Calculated properties

Crystal; Symmetry; System; Theory; Remark; Result; measured
Ga3TeSe2; Cm; -2.4% biaxial strain in the (001) plane; PBE+D3(BJ); -; "largest Ga–ligand distance in the first coordination shell 2.668 angstrom; out-of-plane strain normal to (001) 0.912 %"; -
cubic NaCsGeBr6; No. 216; -; PBEsol; -; incompressibility 14 GPa; -
monoclinic ordered Ta0.2Nb0.8C; No. 12; uniaxial strain ε = -3% along [010]; PBEsol; -; calculated band-gap energy 0.0 eV; -
orthorhombic ordered InTe0.25Se0.5S0.25; No. 42; -3% isotropic strain within the (001) plane; PET-OMat-S (machine-learned potential); -; V/N 29 Å3/atom; -
TaW3S8; Pmm2; -1% biaxial strain in the (010) plane; PBE+D3(BJ); -; "N(E) within ~0.4 eV of E_F 0.223 states/eV per atom; energy relative to the unstrained structure 3.275 meV/atom; average of the two in-plane principal stresses (tension taken as positive) -2.973 GPa"; -
orthorhombic sodium nitrite; No. 44; uniaxial strain ε = +1% along [010]; SCAN; -; effective mass of electrons 3.03 m0; -
tetragonal intermetallic Mg2PdZn; No. 123; uniaxial strain ε = -3% along [110]; PBE; -; frequency of the lowest Γ-point optical mode (negative values denote imaginary frequencies) 119.0 cm^-1; -
Cu2GaAlO4; P-3m1; +2% uniaxial strain along [0001]; PET-MAD-S 1.6+D3(BJ) (machine-learned potential); -; V/N 10 Å3/atom; -
Cr3Si; Pm-3n; -; MACE-MPA-0 (machine-learned potential); without LO-TO splitting; highest optical phonon frequency at Γ 351 cm^-1; -
rhombohedral scandium aluminum nitride Sc2AlN3; No. 146; -; PBE; -; "frequency of the lowest Γ-point optical mode (negative values denote imaginary frequencies) 165.1 cm^-1; ⟨ε_∞⟩ 6.489; long-wavelength index of refraction (isotropic average) 2.547; optical birefringence (extraordinary minus ordinary) 0.121"; -
monoclinic ordered Hf0.5Zr0.5Sn0.5Ge0.5O4; No. 6; -1.5% [001] uniaxial strain, lateral dimensions fixed; HSE06@PBE; -; calculated band-gap energy 4.0 eV; -
rhombohedral copper tantalum oxide CuTaO3; No. 167; -; vdW-DF-C09; -; incompressibility 236 GPa; -
Ti2SSe3; P-3m1; P-3m1 order with 25% unlike pairs; PBE+D3(BJ); -; formation energy -1.2 eV per atom; -
monoclinic vanadium tin selenide VSnSe4; No. 10; uniaxial strain ε = +3.6% along [001]; PBE+D3(BJ); -; "lattice constant a 5.614 angstrom; b 3.512 angstrom; lattice parameter c 6.886 angstrom; mass per unit volume 5.947 g cm⁻³; mean nearest-neighbour distance 2.542 angstrom; shortest bond length from V to its first coordination sphere 2.487 angstrom"; -
VCuO2; P63/mmc; at 3 GPa; revPBE; -; net magnetization 0.5 μ_B/atom; -
trigonal tungsten molybdenum oxide W2MoO9; No. 164; +3% isotropic strain within the (0001) plane; PBE; -; average of the two in-plane principal stresses (tension taken as positive) 8.274 GPa; -
orthorhombic titanium tantalum carbide TiTaC2; No. 59; uniaxial strain ε = +2.4% along [100]; r2SCAN; -; "largest Ta–ligand distance in the first coordination shell 2.246 angstrom; strain averaged over the two transverse directions -0.468 %"; -
WNbO4; Cmmm; +1.5% biaxial strain in the (001) plane; PBEsol; -; "largest O–ligand distance in the first coordination shell 2.082 angstrom; out-of-plane strain normal to (001) -1.064 %"; -
cubic PbSrHfTiO6; No. 216; constrained to the PbSrHfZrO6 lattice; PBEsol; -; "mean nearest-neighbour distance 2.202 angstrom; ⟨d_NN⟩ (Ti site, 6-fold coordination) 2.010 angstrom"; -
w-aluminium nitride; -; constrained to the GaN lattice; HSEsol; -; calculated band-gap energy 4.8 eV; unstrained AlN (wurtzite, P63mc): band gap 6.1 eV (single crystal, 1.7 K, optical reflectance plus estimated exciton binding energy)
MgZnO2; Cm; -3% biaxial strain in the (001) plane, other dimensions held; PBEsol; doubtful; direction-averaged hole mass m_h (harmonic mean) 0.956 m0; -
CuRh2Se4; Fd-3m; at 15 GPa; r2SCAN; -; V/N 17 Å3/atom; -
Sr2RuNbO6; P4/mmm; -; PBEsol; -; formation energy -2.5 eV per atom; -
monoclinic WGeSi; No. 8; uniaxial strain ε = +2.4% along [100]; SevenNet-l3i5 (machine-learned potential); -; "energy relative to the unstrained structure 5.951 meV/atom; σ_uniaxial (tensile > 0) 5.230 GPa"; -
tetragonal intermetallic Ti2AgZn; No. 123; -; MACE-MPA-0 (machine-learned potential); -; incompressibility 117 GPa; -
SiSe2; Ibam; -; PBE+D3; -; direction-averaged hole mass m_h (harmonic mean) 1.413 m0; -
InAlPAs; P3m1; -; HSE06; -; calculated lowest direct band-gap energy E_dir 1.495 eV; -
SD-Li2PNO2; -; +2% isotropic strain within the (010) plane; PBEsol; -; "largest P–ligand distance in the first coordination shell 1.646 angstrom; out-of-plane strain normal to (010) -1.047 %"; -
orthorhombic scandium chromium silicide Sc2Cr4Si5; No. 72; -; PBE; -; V/N 14 Å3/atom; -
monoclinic intermetallic CoPt2NiAl4; No. 6; -; PBE; -; formation energy -0.7 eV per atom; -
CuPt-ordered Ga0.5Al0.5As; No. 160; -; PBE; -; "mass per unit volume 4.330 g cm⁻³; mean nearest-neighbour distance 2.483 angstrom; lattice constant a 4.060 angstrom; lattice parameter c 19.87 angstrom; ⟨d_NN⟩ (As site, 4-fold coordination) 2.485 angstrom"; -
YSc3Ga3N7; R3m; -; PBEsol; -; formation energy -1.2 eV per atom; -